DFT results

GaS (space group No. 166) | HSE06 | theoretical smallest direct gap 2.384 eV [measured: GaS (3-layer polytype, R-3m): band gap = 2.55 eV (film, room-temperature photoluminescence)]
GaAlN2 (010) surface (space group No. 8), 4.8 Å thick film | HSE06@PBE | theoretical smallest direct gap 2.739 eV
2H delafossite AgCoO2 (11-20) surface, 4.3 Å thick film | HSEsol | theoretical smallest direct gap 1.403 eV
Ge2STe (space group Cm), (010) surface, 4.0 Å film | revPBE | theoretical smallest direct gap 1.349 eV
AlInGaPSb2 (space group No. 20) | PBE0@PBE | theoretical smallest direct gap 1.405 eV
PbZnS2 (010) surface (space group No. 8), 3.8 Å thick film | PW91 (remark: doubtful: the cells may differ in a second way, such as a distortion that only some of them made, so their differences needn't come from the stated change) | theoretical smallest direct gap 2.512 eV
4H-SnS2 | LDA | theoretical smallest direct gap 1.232 eV [measured: SnS2 (CdI2 type (C6), P-3m1): smallest direct gap = 2.88 eV (direct transition, optical absorption)]
LiYS2 (space group No. 166) | GLLB-SC | theoretical smallest direct gap 4.567 eV
NaAs (space group No. 19) | HSE03 | theoretical smallest direct gap 1.085 eV
TaNO (space group C2/m), (100) surface, 6.2 Å film | PBEsol | theoretical smallest direct gap 2.442 eV [measured: bulk TaNO (C2/m): smallest direct gap = 2.59 eV (powder, optical)]
GaPO4 (space group I-4) | LDA | theoretical smallest direct gap 4.723 eV [measured: GaPO4 (P3121): band gap = 7.1 eV]
YGaO3 (space group C2/m) | HSE06@PBE | theoretical smallest direct gap 4.725 eV
Na2ClBr (space group No. 166) | HSE03 | theoretical smallest direct gap 5.160 eV
GeSi4 (100) surface (space group No. 12), 11.3 Å film with H-terminated surfaces | rSCAN | theoretical smallest direct gap 1.410 eV
2H-WSSe, free-standing 2D crystal, 2-layer | HSE06@PBE | theoretical smallest direct gap 1.587 eV [measured: WSSe (alloy, P63/mmc): optical gap = 1.77 eV (1 layer, micro-photoluminescence peak)]
4H-SiC | LDA | theoretical smallest direct gap 3.299 eV [measured: SiC (cubic, F-43m): smallest direct gap = 6.0 eV (300 K)]
Al5PAs4 (space group Imm2) | r2SCAN | theoretical smallest direct gap 1.800 eV
LiBeAs (100) surface (space group No. 129), 11.3 Å thick film | r2SCAN+D3(BJ) | theoretical smallest direct gap 2.026 eV
HfSSe (space group No. 156), free-standing 2D crystal, 4-layer | PBE | theoretical smallest direct gap 1.440 eV
monoclinic Ag2CO3 | r2SCAN+D3(BJ) | theoretical smallest direct gap 1.565 eV
2H β-GaSe, free-standing 2D crystal, 3-layer | r2SCAN+D3(BJ) | theoretical smallest direct gap 1.760 eV [measured: bulk GaSe (P63/mmc): smallest direct gap = 1.97 eV (powder, diffuse reflectance)]
Zn2SSe (10-10) surface (space group No. 186), 10.3 Å thick film | PBE | theoretical smallest direct gap 1.569 eV
SiGe (11-20) surface (space group No. 160), 9.9 Å film with H-terminated surfaces | PBE | theoretical smallest direct gap 1.001 eV
Mg3P2 (11-20) surface (space group No. 164), 10.3 Å thick film | HSE06@PBE | theoretical smallest direct gap 1.510 eV [measured: bulk Mg3P2 (Ia-3): band gap = 1.6 eV (approximate value)]